DFT (LDA) gives cubic strontium titanium oxide in Pm3̄m, cubic ((001) in-plane biaxial strain of +2%) a theoretical E_g^dir of 2.048 eV. Experiment gives unstrained SrTiO3 (cubic perovskite, Pm-3m) a smallest direct gap of 3.77 eV (single crystal, 300 K, spectroscopic ellipsometry).

PW91 gives orthorhombic Sn₉Si₃O₁₆ in C222, orthorhombic a theoretical E_g^dir of 1.306 eV.

PET-OMAD-S (machine-learned potential) predicts that La2Pt3Pd3 in P-4m2 has a bulk modulus of 139 GPa.

MACE-MPA-0 (machine-learned potential) gives SrBaHf2O6 in P4/mmm a V/N of 15 A^3/atom.

DFT-PBEsol gives tetragonal Sr₂ZrSnO₆ in I4/m, tetragonal ((110) in-plane biaxial strain of -2%) an E_strain of 12.20 meV/atom and a mean in-plane normal stress in the tension-positive convention of -7.496 GPa.

DFT-PBEsol gives monoclinic ZrVSi₄ in P2, monoclinic an E_f of -0.6 eV/atom.

DFT (LDA) predicts that rhombohedral KLaO₂ in R3̄m, rhombohedral has a length of lattice vector a of 3.663 Å, a lattice constant c of 18.14 Å, a theoretical density of 4.965 g/cc and an average nearest-neighbor distance of 2.517 Å. Experimentally, it has a = 3.7, c = 18.71 Å (diffraction) and a density of 4.72 g/cm³ (α-NaFeO2 type, X-ray density).

SevenNet-l3i5+D3(BJ) (machine-learned potential) gives tetragonal KLaSn₂O₆ in P4/mmm, tetragonal (+1.5% uniaxial deformation along [001]) a V/N of 14 A^3/atom.

DFT-PBEsol gives orthorhombic Ca₂In₂O₅ in Pmm2, orthorhombic a V/N of 15 A^3/atom.

DFT-r2SCAN predicts that rhombohedral MgCuO₂ in R3̄m, rhombohedral has a density of electronic states g(E) within roughly 0.2 eV on either side of the Fermi level of 0.818 states/eV per atom, a mean magnitude of the group velocity on the Fermi surface of 1.261 10⁵ m/s, a spin polarisation near the Fermi level of -100 % and a maximum site-projected spin moment of 0.633 μB.

DFT (LDA) predicts that LaAuAl3 in I4mm (at 3 GPa) has a V/N of 19 A^3/atom.

DFT-PBEsol predicts that trigonal HgCdSeTe in P3m1, trigonal has a lowest optical-branch frequency at the BZ center (negative for an imaginary mode) of 23.96 cm^-1.

MACE-MPA-0 (machine-learned potential) predicts that rhombohedral Mg₆ZnS₇ in R3̄m, rhombohedral has a modulus of rigidity (Hill average) of 43.51 GPa, an E_Hill of 108.6 GPa, a stiffness matrix element C11 of 133.8 GPa, a stiffness matrix element C12 of 44.93 GPa, a stiffness matrix element C13 of 37.10 GPa and a stiffness matrix element C33 of 140.7 GPa.

MACE-MPA-0 (machine-learned potential) predicts that cubic CoPtAl₂ in Fm3̄m, cubic (in the unit cell of CoNiAl₂) has a bulk modulus of 319 GPa.

DFT-PBEsol predicts that rhombohedral In₄Te₃ (tetraindium tritelluride) in R3̄m, rhombohedral (remark: doubtful: the result may have an error that comes from the set-up or the analysis) has a first-shell ⟨d⟩ at the In site of 3.084 Å.

DFT-PBE gives trigonal ZrTaAlC in P3m1, trigonal a theoretical density of 8.182 g/cc, an average nearest-neighbor distance of 2.402 Å, a length of lattice vector a of 3.194 Å and a lattice constant c of 28.59 Å.

DFT-PBE gives rhombohedral Hf₂Zr₃N₅ in R3̄m, rhombohedral ((0001) in-plane biaxial strain of -3%) a density of electronic states g(E) within roughly 0.2 eV on either side of the Fermi level of 0.327 states/eV per atom, an E_strain of 31.98 meV/atom and a mean in-plane normal stress in the tension-positive convention of -14.56 GPa.

DFT-PBE gives rhombohedral AuAg in R3̄m, rhombohedral (initial structure: R3̄m) an E_f of 0.0 eV/atom. Experimentally, Ag0.5Au0.5 (alloy, Fm-3m) has a formation enthalpy of -0.95 kcal/mol (solid solution).

DFT (LDA) gives orthorhombic Cr₃MoO₁₂ in Cmmm, orthorhombic (in the unit cell of W₃MoO₁₂) (remark: doubtful) an average nearest-neighbor distance of 1.804 Å and a Cr-site bond length averaged over the 6 nearest neighbours of 1.885 Å.

DFT-PBEsol gives cubic Ta₃Ag in Pm3̄n, cubic a theoretical density of 15.52 g/cc, an average nearest-neighbor distance of 2.668 Å, a length of lattice vector a of 5.183 Å and an Ag-site bond length averaged over the 12 nearest neighbours of 2.898 Å.

PBE0@PBE predicts that orthorhombic ZrSi₂O₆ in C222, orthorhombic (+3.6% biaxial strain parallel to (001), zero out-of-plane strain) has a theoretical E_g^dir of 7.531 eV.

DFT-PBE gives Sn3SiGe4 in P3m1 (+1.5% biaxial strain in the (0001) plane) a density of electronic states g(E) within roughly 0.2 eV on either side of the Fermi level of 0.082 states/eV per atom, an E_strain of 4.299 meV/atom and a mean in-plane normal stress in the tension-positive convention of 1.681 GPa.

DFT-PBE gives 2H-copper gallium oxide ((0001) in-plane biaxial strain of -1.5%) a length of lattice vector a of 2.976 Å, a lattice constant c of 11.64 Å, a theoretical density of 6.147 g/cc, an average nearest-neighbor distance of 1.908 Å, a distance from copper to the closest atom in its first coordination shell of 1.875 Å and a longest Cu–neighbour distance in the first coordination sphere of 1.875 Å. Experimentally, unstrained CuGaO2 (R-3m) has a density of 6.034 g/cm³ (X-ray).

DFT-r2SCAN gives Pb2GeSn in P3m1 a density of electronic states g(E) within roughly 0.2 eV on either side of the Fermi level of 0.219 states/eV per atom and a mean magnitude of the group velocity on the Fermi surface of 4.134 10⁵ m/s.

PET-OMat-S (machine-learned potential) gives rhombohedral Co₂Cu₃ in R3̄m, rhombohedral ((0001) in-plane biaxial strain of +0.5%) a V/N of 11 A^3/atom.

DFT-PBE gives hexagonal Hf₅Si₃ in P6₃/mcm, hexagonal a theoretical density of 10.94 g/cc, an average nearest-neighbor distance of 2.718 Å, a length of lattice vector a of 7.886 Å, a lattice constant c of 5.503 Å and a first-shell ⟨d⟩ at the Hf site of 3.083 Å. In experiments on it, the density is 10.8 g/cm³ (D8_8, possibly stabilised by C, N, O or B impurities, X-ray density) and a = 7.888, c = 5.557 Å (D8_8 hexagonal).

DFT-PBE gives trigonal Ge₅Si in P3m1, trigonal (at 1.5 GPa) a lowest optical-branch frequency at the BZ center (negative for an imaginary mode) of 55.52 cm^-1.

DFT-PBE predicts that ScCu2InO4 in P-3m1 (+1% uniaxial strain along [1-100]) has an E_strain of 0.605 meV/atom and a tension-positive uniaxial stress of 1.436 GPa.

DFT-r2SCAN predicts that orthorhombic TaWN₂ in Pmm2, orthorhombic ((010) in-plane biaxial strain of +3%) has a V/N of 11 A^3/atom.

DFT-PBEsol predicts that SnGe9 in Imm2 (+0.75% uniaxial strain along [100]) has a longest Ge–neighbour distance in the first coordination sphere of 2.630 Å and an average transverse strain of -0.173 %.

DFT-PBEsol gives CrTaN2 in R-3m a magnetization M of 0.4 μB per atom.

DFT-PBEsol gives monoclinic Sn₂Ge₂SeTe₃ in Cm, monoclinic (uniaxial [001] strain of +1.5%, laterally clamped) (remark: doubtful: the gap is so narrow that the bands may be crossed or inverted) a theoretical band gap of 0.1 eV.